Computed values

Within LAK, intermetallic LiNbPtZn (F-43m, No. 216) is found to have a volume of 15 Å³ per atom.

CaPdO3 (P63/mmc) was studied in DFT-PBEsol, where its volume equals 12 Å³ per atom.

HfTiAg (I4mm) was studied in DFT-r2SCAN, where its volume equals 19 Å³ per atom.

intermetallic Ti5Al (Cmmm, No. 65) (under biaxial strain of +1.6% in the (001) plane) was studied in PET-MAD-S 1.6 (machine-learned potential), where its volume equals 17 Å³ per atom.

Within SevenNet-l3i5 (machine-learned potential), Ag2SiO3 (P2_12_12_1, No. 19) (under biaxial strain of +0.75% in the (001) plane) is found to have a volume of 14 Å³ per atom. When unstrained Ag2SiO3 (P212121) is measured, the volume is 13.35 Å³/atom (diffraction).

cobalt gallium germanide (Co2GaGe) (Fm-3m, No. 225) (+0.75% [111] uniaxial strain) was studied in SCAN, where its volume equals 12 Å³ per atom.

Within PET-MAD-S 1.6 (machine-learned potential), LiNbIrAl (P-42m) (+1.6% biaxial strain in the (100) plane) is found to have a volume of 15 Å³ per atom.

intermetallic Ti2Ni4ZnAl (P-3m1, No. 164) (-3.6% [1-100] uniaxial strain) was studied in BEEF-vdW, where its volume equals 13 Å³ per atom.